Simulation summary

LaNiSn (#62) by r2SCAN meta-GGA → bulk modulus 70 GPa
rutile-type nickelous fluoride by GGA-PBE → volume 11.5 Å³/atom; vs expt.: volume 11.12 Å³/atom (diffraction)
CsMnTe2 (#119) by HSE06 hybrid DFT → calculated band gap 0.00 eV
ScNi2Ga (#225) by GGA-PBE → bulk modulus 132 GPa
K2MgTiSe4 (Fddd) by GGA-PBE → formation energy -1.22 eV/atom
LiYSiO4 (#82) by r2SCAN meta-GGA → volume 10.9 Å³/atom
Fe2PdPt (P4/mmm) by r2SCAN meta-GGA → density 12.43 g/cm³, energy above competing phases 1 meV/atom, cohesive energy 5.02 eV/atom, states at Fermi level 0.61 per eV per atom
K2Ba4Si2O9 (I4/m) by r2SCAN meta-GGA → density 4.60 g/cm³, cohesive energy 5.51 eV/atom